At the PET-OMAD-S (machine-learned potential) level, Ga1 Nb1 Pt1 (space group F-43m, cubic) (remark: without LO-TO splitting) shows a highest Γ-point phonon frequency of 212 1/cm.
According to HSE06+D3, Cl6 Mo1 (space group P-31m, trigonal) (at 0.5 GPa) (remark: without LO-TO splitting) has a highest Γ-point phonon frequency of 403 1/cm.
According to DFT-LDA, PoGa2Te4 (space group I4/m) (remark: without LO-TO splitting) has a highest Γ-point phonon frequency of 232 1/cm.
According to PET-OMat-S (machine-learned potential), Ba2 Mn1 O2 P2 Zn2 (space group I4/mmm, tetragonal) (on the lattice of Ba2MnZn2As2O2) (remark: without LO-TO splitting) has a highest Γ-point phonon frequency of 407 1/cm.
According to HSE06 hybrid DFT, InAl3AsSb3 (space group R3m) (remark: without LO-TO splitting) has a highest Γ-point phonon frequency of 356 1/cm.
According to DFT (PBEsol), Au2 Lu1 Mg1 Zn2 (space group P-3m1, trigonal) (remark: without LO-TO splitting) has a highest Γ-point phonon frequency of 254 1/cm.
At the PET-MAD-S 1.6 (machine-learned potential) level, Zr3N2 (space group R-3m) (+2.4% uniaxial strain along [1-100], other dimensions held) (remark: without LO-TO splitting) shows a highest Γ-point phonon frequency of 458 1/cm.
According to PET-MAD-S 1.6+D3(BJ) (machine-learned potential), K1 Li1 Se1 (space group P-6m2, hexagonal) (remark: without LO-TO splitting) has a highest Γ-point phonon frequency of 379 1/cm.
In the lab, TiCoSb (F-43m) shows a highest zone-centre phonon of 264 cm⁻¹ (half-Heusler, 300 K, Raman spectroscopy). At the r2SCAN meta-GGA level, half-Heusler TiCoSb (space group F-43m) (remark: without LO-TO splitting) shows a highest Γ-point phonon frequency of 261 1/cm.
At the DFT (PBEsol) level, S3 Se1 Sn8 Te4 (space group R-3m, rhombohedral) (remark: without LO-TO splitting) shows a highest Γ-point phonon frequency of 156 1/cm.
At the DFT (PBEsol) level, Ga1 Mg3 O1 (space group Pm-3m, cubic) (remark: without LO-TO splitting) shows a highest Γ-point phonon frequency of 386 1/cm.
According to PET-OMAD-S+D3(BJ) (machine-learned potential), Cu3 S1 Se3 V1 (space group R3m, rhombohedral) (remark: without LO-TO splitting) has a highest Γ-point phonon frequency of 417 1/cm.
According to MACE-MPA-0 (machine-learned potential), In2 Mo1 O8 Te1 (space group Cmmm, orthorhombic) (remark: without LO-TO splitting) has a highest Γ-point phonon frequency of 702 1/cm.
According to B3LYP, As1 Ga4 P1 Sb2 (space group I-4, tetragonal) (+1.5% uniaxial strain along [100], other dimensions held) (remark: without LO-TO splitting) has a highest Γ-point phonon frequency of 314 1/cm.
At the DFT (PBEsol) level, LaAlCN2O2 (space group P3m1) (remark: without LO-TO splitting) shows a highest Γ-point phonon frequency of 2096 1/cm.
At the PET-OMAD-S (machine-learned potential) level, Ge1 Se1 Sn4 Te4 (space group I4mm, tetragonal) (remark: without LO-TO splitting) shows a highest Γ-point phonon frequency of 129 1/cm.
At the PET-MAD-S 1.6 (machine-learned potential) level, Lu1 O2 (space group P-1, triclinic) (on the lattice of LaO2) (remark: doubtful: a control may not isolate what it is meant to, or may not be quite as described; without LO-TO splitting) shows a highest Γ-point phonon frequency of 1012 1/cm.
According to r2SCAN+D3(BJ), seleninyl fluoride (space group P21/m, monoclinic) (remark: without LO-TO splitting) has a highest Γ-point phonon frequency of 1030 1/cm.
At the PBE0-1/3 level, Na2InGaSe4 (space group I-4) (remark: without LO-TO splitting) shows a highest Γ-point phonon frequency of 254 1/cm.
At the SevenNet-l3i5 (machine-learned potential) level, Hg6 S5 Se1 (space group C2/m, monoclinic) (remark: without LO-TO splitting) shows a highest Γ-point phonon frequency of 230 1/cm.
According to DFT (PBEsol), C2 Ga1 In1 Mn6 (space group Fm-3m, cubic) (+1% uniaxial strain along [001]) (remark: without LO-TO splitting) has a highest Γ-point phonon frequency of 713 1/cm.
According to rVV10, In1 S3 Sb1 (space group Pmn21, orthorhombic) (on the lattice of BiSbS3) (remark: doubtful: a control may not isolate what it is meant to, or may not be quite as described; without LO-TO splitting) has a highest Γ-point phonon frequency of 325 1/cm.
When unstrained SnTe (rock salt, Fm-3m) is measured, the zone-centre TO phonon is 3.2 meV (4 K). At the DFT (PBEsol) level, β-tin telluride (+2% biaxial strain in the (111) plane, other dimensions held) (remark: doubtful: the k-mesh, or the interpolation on it, may be too coarse; without LO-TO splitting) shows a highest Γ-point phonon frequency of 13 1/cm.
According to PET-OMat-S (machine-learned potential), CaAu2GaGe (space group I4mm) (remark: without LO-TO splitting) has a highest Γ-point phonon frequency of 220 1/cm.